compound	space group	case	theory	remark	maximum zone-center phonon frequency (no LO-TO splitting) [cm^-1]	experiment
LiH	Fm-3m	+3% uniaxial strain along [110]	DFT-LDA	without LO-TO splitting	705	unstrained LiH (Fm-3m): highest zone-centre phonon = 590.4 cm⁻¹ (zone-centre TO phonon)
K<sub>2</sub>TiWO<sub>6</sub>	P4/mmm, tetragonal	-	PET-OMat-S (machine-learned potential)	without LO-TO splitting	776	-
NbTaSi<sub>2</sub>	P4/mmm, tetragonal	-	PET-OMat-S (machine-learned potential)	without LO-TO splitting	359	-
PdFe	P4/mmm, tetragonal	at the lattice parameters of NiFe	DFT (PBE)	without LO-TO splitting	349	-
GeHf2N4	P21/m	-	PET-OMat-S (machine-learned potential)	without LO-TO splitting	849	-
CrSi<sub>2</sub>	P6<sub>4</sub>22, hexagonal	-2.25% equibiaxial strain in (0001)	r2SCAN meta-GGA	without LO-TO splitting	512	unstrained CrSi2 (P6422): highest zone-centre phonon = 456 cm⁻¹ (single crystal, 295 K, circularly polarised Raman)
La<sub>2</sub>PdZn	P4/mmm, tetragonal	-	PET-OMat-S (machine-learned potential)	without LO-TO splitting	112	-
Pb<sub>2</sub>ZrTiO<sub>6</sub>	P4mm, tetragonal	-	DFT (PBE)	without LO-TO splitting	794	-
LaZn<sub>2</sub>	P6/mmm, hexagonal	[1-100]–[0001] shear strain: +2.25%	DFT (PBEsol)	without LO-TO splitting	168	-
Hf<sub>2</sub>GeSiO<sub>8</sub>	I-4, tetragonal	-	MACE-MPA-0 (machine-learned potential)	without LO-TO splitting	805	-
WNbO<sub>4</sub>	P-42<sub>1</sub>m, tetragonal	-	CHGNet 0.3.0 (machine-learned potential)	doubtful: it relaxed to a cell whose proportions differ from the given one's by over 8%; without LO-TO splitting	558	-
Na4Au2CTe	Amm2	-	PET-OMAD-S (machine-learned potential)	without LO-TO splitting	604	-